Task: estimate the r2SCAN+rVV10 result for HfSeI2 [Pnma].
Answer: largest principal effective mass of holes 4.451 m_e, separation ΔE between the top valence band and the next lower band at the hole band edge 0.15 eV and limited electron DOS mass 1.41 m_e

Task: estimate the DD-r2SCANH with spin-orbit coupling result for Ca2IBrF2 [P4mm, tetragonal].
Answer: computed band-gap energy 6.25 eV

Q: What does r²SCAN give for PrTbO2Te [P4/mmm]?
A: The volume per atom is 20.6 Å^3/atom.

Q: What does r2SCAN, from the optical spectrum give for Pd5SbAs [P4/mmm]?
A: The free-carrier plasma energy is 4.74 eV.

Q: What does r2SCAN+rVV10 give for Ca3BiF4 [P4/mmm, tetragonal]?
A: The transparency bandwidth above the lowest plasmon energy is 1.15 eV, the energy width of the hyperbolic regime is 2.16 eV, the C* (CIE L*C*h) is 75, the L* is 80, the color coordinate a* is -10 and the b* value is 75.

Q: What does r²SCAN give for the (112) surface of Pd2OCl2 [I41/amd]?
A: The surface energy σ is 0.60 J m-2.

Q: What does r2SCAN+rVV10 give for Na3AuS2 [R-3c, rhombohedral]?
A: The ρ_calc is 4.02 g/cc, the energy above the convex hull of competing phases is -19 meV per atom and the cohesive energy of the solid is 3.26 eV per atom.

Q: What does r2SCAN+rVV10 give for AuNbO2Br4 [P42/mmc, tetragonal]?
A: The volume per atom is 34.2 Å^3/atom.

Q: What does r²SCAN give for Ti2CO [P63/mmc, hexagonal]?
A: The enthalpy of formation is -1.94 eV per atom.

Task: estimate the r²SCAN result for Ba4Sb2O [P4/nmm].
Answer: magnetic moment 0.00 μ_B/atom

Task: estimate the phonons alone in PBEsol, at 300 K result for Sc2BC2 [I4/mmm, tetragonal].
Answer: electron MFP at room temperature 8.6 nm

Task: estimate the r²SCAN result for FeGa2S4 [P-3m1].
Answer: conduction-band density of states effective mass 8.89 m_e, effective electron mass m_n* in the direction of lowest mass 6.95 m_e, heaviest principal electron mass 12.41 m_e, energy of the next band above the CBM at the same k-point, relative to the CBM 0.00 eV, hole DOS mass 10.39 m_e and smallest principal effective mass of holes 5.81 m_e

Q: What does r2SCAN+rVV10 give for Cs2GeI3Cl [Imm2]?
A: The ρ_calc is 4.13 g/cc, the energy above the convex hull of competing phases is 10 meV per atom and the cohesive energy of the solid is 2.94 eV per atom.

Task: estimate the a learned potential, at 300 K with vibrations, on a structure that the potential relaxed and DFT didn't result for Pd2Ga [Pnma, orthorhombic].
Answer: mean atomic volume at room temperature from a machine-learned force field with lattice vibrations 14.45 Å^3/atom
Experimentally, it has a volume of 14.54 Å³/atom (diffraction).

Q: What does r²SCAN give for Sc3Ti2N5 [C2/m]?
A: The volume per atom is 10.5 Å^3/atom.

Task: estimate the r²SCAN result for CaOs3B2 [P6/mmm, hexagonal].
Answer: enthalpy of formation -0.14 eV per atom